Computed values

ordered BeS0.8Te0.2 (I-4m2, No. 119) was studied in PET-MAD-S 1.6 (machine-learned potential), where its GH equals 55.72 GPa, its VRH Young's modulus equals 137.9 GPa, its C11 equals 167.4 GPa, its C12 equals 34.71 GPa, its C13 equals 62.33 GPa and its C33 equals 134.0 GPa.
Within MACE-MPA-0 (machine-learned potential), BaPbZr2O6 (Pmm2) is found to have an E_f of -2.98 eV/atom.
Within revPBE, Mn2ZnS4 (Fd-3m, No. 227) is found to have an electronic density of states near the Fermi level (within about 0.4 eV) of 0.496 states/eV per atom, a spin polarisation near the Fermi level of -83.40 % and a largest single-site spin moment (m_max) of 1.972 μB.
In2ZnAg2S5 (P3m1, No. 156) ((0001) plane strained biaxially by +4.5%, remaining dimensions unchanged) was studied in PBE+D3(BJ), where its mean nearest-neighbor separation equals 2.456 Å, its smallest first-neighbour distance of silver equals 2.418 Å and its distance from silver to the furthest atom in its first coordination sphere equals 2.727 Å.
Within GFN1-xTB (tight binding), wurtzite GaP (P63mc) (-1% biaxial strain in the (10-10) plane) is found to have a strain energy per atom of 2.033 meV per atom and a mean in-plane normal stress in the tension-positive convention of -1.475 GPa.
A two-dimensional crystal of BiSbS3 was studied in r2SCAN+SOC (remark: doubtful), where its E_vac − E_VBM equals 6.16 eV.
Within DFT (PBEsol), MoP (P6_3/mmc, No. 194) (relaxed from the NiAs structure type) is found to have a volume per atom of 14.1 Å^3/atom. Experiment gives MoP (P-6m2) a volume of 14.35 Å³/atom (diffraction).
ordered Mg0.25Cd0.25Zn0.5O (P3m1, No. 156) was studied in HSE06@PBE, where its computed direct band gap equals 1.820 eV.